Computed values

formula & space group & system & observed & method & remark & result \\
\hline
AlTeI & P21/c & - & - & diffusion Monte Carlo on cohesion (with LDA's fixed nodes, against r²SCAN) & - & DMC correction to the cohesive energy 0.11 eV per atom \\
PdCrSbO6 & P42nm & - & - & r²SCAN+U & - & shear modulus 90 GPa; Young's modulus of elasticity 238 GPa \\
tetragonal BaLa2O5Pt & P4/mbm, tetragonal & - & - & r²SCAN & - & mass per unit volume 8.08 g/cm3; ΔE vs. competing phases -41 meV per atom; atomization energy per atom 6.21 eV per atom \\
triclinic F4MnSn(001) & P-1, triclinic & - & - & r²SCAN+U & - & ionization energy 5.81 eV \\
rhombohedral C2HfZr3 & R-3m, rhombohedral & - & - & r²SCAN & - & bulk elastic modulus 138 GPa \\
monoclinic CuGaMnS3 & Cm, monoclinic & - & - & r²SCAN & - & theoretical VBM–CBM gap 1.22 eV \\
Mn2Fe3Ga3 & Cm & double counting: fixed, bands: pbesol, kelvin: 600 & - & PBEsol+DMFT at 600 K with a fixed double counting & - & magnetic-ion share of the DMFT DOS at the gap edge where that share is smaller (0 if gapless or if a wide band sets the gap) 0.00 %; average long-lived magnetic moment of the Mn atoms from DMFT 3.04 μB \\
Mn2Ga & I4/mmm & - & - & r²SCAN & - & formation energy from the elements -0.14 eV per atom \\
orthorhombic BCMn2Sc(111) & Cmcm, orthorhombic & - & - & r²SCAN & - & γ_surf 2.37 J m⁻² \\
VMnGa5 & Cmmm & - & - & r²SCAN & - & bulk elastic modulus 108 GPa \\
monoclinic O5Te2 & P21, monoclinic & - & - & diffusion Monte Carlo on cohesion (with LDA's fixed nodes) & - & DMC cohesive energy 3.41 eV per atom \\
cubic AuSbSr2 & Fm-3m, cubic & temperature: 300 & - & Boltzmann equation in PET-MAD, on a structure that the potential relaxed and DFT didn't & - & mode-averaged relative phonon linewidth ⟨Γ/ω⟩ (MLFF + BTE, 300 K) 10.45 % \\
AcN & P63mc & - & - & r²SCAN+rVV10 & - & net spin moment 0.00 Bohr magnetons per atom \\
monoclinic InNaO6Si2 & C2/c, monoclinic & - & bulk modulus 109 GPa (single crystal, single-crystal X-ray diffraction in a diamond anvil cell to 7.83 GPa) & r²SCAN & - & bulk elastic modulus 110 GPa \\
Mo15S19 & P63/m & - & - & r²SCAN & the magnetic order is undecided & maximum magnetic moment on an individual atom 0.07 μB; saturation magnetization 0.01 T; magnitude of the spin polarization at the Fermi level 17 %; min(E_non-FM) − E_FM 1 meV per magnetic atom \\
tetragonal AlCuGeSe4 & I-4, tetragonal & - & - & r²SCAN+rVV10 & - & net spin moment 0.00 Bohr magnetons per atom \\
rhombohedral Se2TlY & R-3m, rhombohedral & - & - & r²SCAN+rVV10 & - & V/N 28.6 Å^3/atom \\
SrMoF6 & C2/m & - & - & the RPA on the spins' coupling (on r²SCAN+U's orbitals) & too small to rank the orders & energy of antiparallel relative to parallel spins in the random phase approximation 0.0 meV per magnetic atom \\
orthorhombic NbSiTi2(010) & Cmcm, orthorhombic & - & - & r²SCAN & - & γ_surf 2.24 J m⁻² \\
monoclinic Mg2Rb2S3 & C2/m, monoclinic & - & - & r²SCAN+rVV10 & - & shear modulus 16 GPa; Young's modulus of elasticity 40 GPa \\
MnSeO3 & Pnma & - & MnSeO3 (amorphous): formation enthalpy -165.9 kcal/mol (298 K, solution calorimetry) & r²SCAN+U & - & formation energy from the elements -1.44 eV per atom \\
tetragonal BeGe2N4Zn & I-4, tetragonal & - & - & HSE06 & - & theoretical VBM–CBM gap 3.83 eV \\
marcasite-type OsP2 & Pnnm & - & optical gap 1.2 eV (at 300 K, by optical reflectance, on a polycrystal) & GW (G0W0@r²SCAN) & - & theoretical VBM–CBM gap 1.20 eV \\
Nb6Co16Ge7 & Fm-3m & - & - & r²SCAN & - & shear modulus 111 GPa; Young's modulus of elasticity 283 GPa \\